Computed values

formula & symmetry & system & method & remark & result & lab value \\
\hline
lanthanum(III) oxide (La$_2$O$_3$) & Ia$\bar{3}$ & on the lattice of Gd2O3 & DFT (r2SCAN) & - & calculated band gap 3.8 eV & La2O3 (C-form, Ia-3): optical gap = 5.6 eV (film, onset of strong absorption, UV absorption edge) \\
ScBN$_2$ & Cm & - & PBEsol0 & - & calculated band gap 2.3 eV & - \\
alpha-bismuth & - & +1.5% biaxial strain in the (0001) plane, other dimensions held & DFT (PBEsol) & - & energy relative to the unstrained cell 4.555 meV/atom; mean in-plane stress, positive in tension 1.528 GPa & - \\
AlIn$_4$P$_2$Sb$_3$ & Imm2 & +1% biaxial strain in the (001) plane & DFT (LDA) & - & energy relative to the unstrained cell 1.327 meV/atom; mean in-plane stress, positive in tension 0.727 GPa & - \\
Sc$_2$YN$_3$ & I4/mmm & +2.4% biaxial strain in the (001) plane & BLYP & - & volume 14 Å³ per atom & - \\
ZrMoCN & R3m & - & PET-OMat-S (machine-learned potential) & - & volume 11 Å³ per atom & - \\
In$_2$GeSiO$_7$ & Cm & - & DFT (LDA) & doubtful & hole mass (harmonic mean over directions) 2.485 m_e & - \\
wurtzite AlSb & P63mc & - & DFT (PBEsol) & - & volume 29 Å³ per atom & AlSb (F-43m): volume = 28.86 Å³/atom (diffraction) \\